r²SCAN run on xenotime TmPO4 (remark: the highest of several in any direction) finished: LO phonon at Γ = 1194 cm⁻¹
revPBE run on spinel V2FeO4 finished: volume = 10.9 Å³/atom [observed: volume 10.79 Å³/atom (diffraction)]
MS2 run on orthorhombic IrV (remark: in its own antiferromagnetic order) finished: magnetic moment = 0.00 μB/atom
PBEsol-1/2 run on orthorhombic perovskite InLaO3, on the r2SCAN structure finished: computed band gap = 4.58 eV
HSE06 run on ICl in P21/c (remark: it relaxed far from the starting structure) finished: computed band gap = 3.07 eV
optB88-vdW run on EuF2 in Fm-3m finished: bulk modulus = 74 GPa [observed: bulk modulus 64.4 GPa (fluorite, single crystal, 300 K, adiabatic, from single-crystal constants, ultrasonic pulse)]
rev-vdW-DF2 run on GaTiCo2 in Fm-3m finished: volume = 12.2 Å³/atom [observed: volume 12.47 Å³/atom (diffraction)]
r²SCAN run on hexagonal Pd2Si finished: volume = 14.1 Å³/atom [observed: volume 13.94 Å³/atom (diffraction)]
rev-vdW-DF2 run on BiSeI in Pnma finished: formation energy = -0.42 eV/atom [observed: formation enthalpy -102.7 kJ/mol (powder, 298 K, EMF of concentration cells)]
r²SCAN0 run on NdPO4 in P21/c finished: formation energy = -3.36 eV/atom [observed: formation enthalpy -1965 kJ/mol, or -3.394 eV/atom (monazite, powder, 298.15 K, high temperature drop solution calorimetry)]
r²SCAN+rVV10 run on half-Heusler CoTiSb finished: bulk modulus = 159 GPa
rVV10 run on IrCaO3 in Cmcm finished: volume = 11.7 Å³/atom [observed: volume 11.29 Å³/atom (2 K, diffraction)]